Simulation summary

At the r2SCAN meta-GGA level, barium yttrium oxide (Cmcm) shows a theoretical lowest direct bandgap of 3.46 eV.
At the r2SCAN meta-GGA level, BeHF (I-4m2) shows an average volume per atom of 10.9 Å^3/atom.
At the r2SCAN meta-GGA level, MnGeF8 (Imm2) shows a net magnetic moment μ of 0.00 μ_B/atom.
At the HSE06 hybrid DFT level, CaHfF6 (Fm-3m) shows a theoretical lowest direct bandgap of 9.50 eV, a crystallographic density D_x of 3.55 g/cc and an energy relative to competing phases of -43 meV/atom.
According to r2SCAN linear response, mean field, CaCoN (P42/mmc) (transition: Néel) has a molecular-field Néel point from a linear-response calculation of 1306 K.
At the r2SCAN+rVV10 level, Tl2HgO2 (C2/m) shows an energy relative to competing phases of -4 meV/atom.
According to G0W0 from r2SCAN, ScHCl2 (P6_3/mmc) has a theoretical difference between the direct and fundamental G0W0 band gaps without excitonic effects of 0.02 eV.
Experimentally, SnO (P4/nmm) has a volume of 18.13 Å³/atom (296 K, diffraction). At the r2SCAN+rVV10 level, tin(II) oxide (Pca2_1) shows an average volume per atom of 19.0 Å^3/atom.
At the DFT (PBEsol) level, Na2MgC4 (P4_2/nmc) shows an average volume per atom of 17.4 Å^3/atom.
According to r2SCAN meta-GGA, huntite-type yttrium gallium borate has a high-frequency dielectric constant ε_∞ (r2SCAN) of 3.33.
At the r2SCAN+U level, Rb2CuCoF6 (Cmmm) shows a net magnetic moment μ of 0.00 μ_B/atom.
According to r2SCAN meta-GGA, YbLuGa4 (P-3m1) has a bulk elastic modulus of 67 GPa.
Experimentally, FeAsO4 (P21/c) has a volume of 12.36 Å³/atom (diffraction). According to DFT (PBE), FeAsO4 (Pc) has an average volume per atom of 18.6 Å^3/atom.
At the r2SCAN meta-GGA level, CaY3Se3 (Pm-3m) shows a net magnetic moment μ of 0.00 μ_B/atom.
According to r2SCAN+rVV10, RbTiBr3 (P63/mmc) has a formation energy of -1.66 eV/atom.
According to r2SCAN meta-GGA, CoMnO3(OH) (P2_1/m) has a shear modulus of 147 GPa and a Young's modulus (Y) of 359 GPa.